DFT (LDA) gives ScF3 in P-3m1 (at 12 GPa) (remark: doubtful; without LO-TO splitting) a highest zone-center phonon of 554 cm-1. Experimentally, ScF3 (Pm-3m) at ambient pressure has a highest zone-centre phonon of 520 cm⁻¹ (powder, infrared absorption band).